Computed values

According to GGA-PBEsol, tetragonal PbZrO3 (P4mm, tetragonal) has a volume per atom of 14 Å3/atom. Measurements on PbZrO3 (Pbam) find a volume of 14.25 Å³/atom (300 K, diffraction). At the GGA-PBEsol level, YPd3B (Pm-3m) shows a volume per atom of 15 Å3/atom.